Calculated properties

## ordered Mg0.4Cd0.2Hg0.4S [#119]
GGA-PBE results
calculated band gap: 1.0 eV

## HfSSe [#156], biaxially strained by +0.5% in the (0001) plane
vdW-DF results
calculated band gap: 1.0 eV

## Ba2SbI [P3m1], on the lattice of Pb2SbI
GGA-PBE results
calculated band gap: 1.0 eV

## MgSnO2 [#99]
DFT-LDA results
calculated band gap: 1.6 eV

## delta2-MoN, applied [11-20]–[0001] shear of +4.5%
DFT-LDA results
calculated band gap: 0.0 eV
measured: unstrained MoN (P63mc): band gap = 0 eV (a metal, no gap)

## LiCuClBr [R3m]
PBE0 results
calculated band gap: 3.8 eV

## Bi2TiMoO8 [C2]
HSE results
calculated band gap: 2.8 eV

## GeHf2N4 [#6]
PBEsol0 results
calculated band gap: 3.1 eV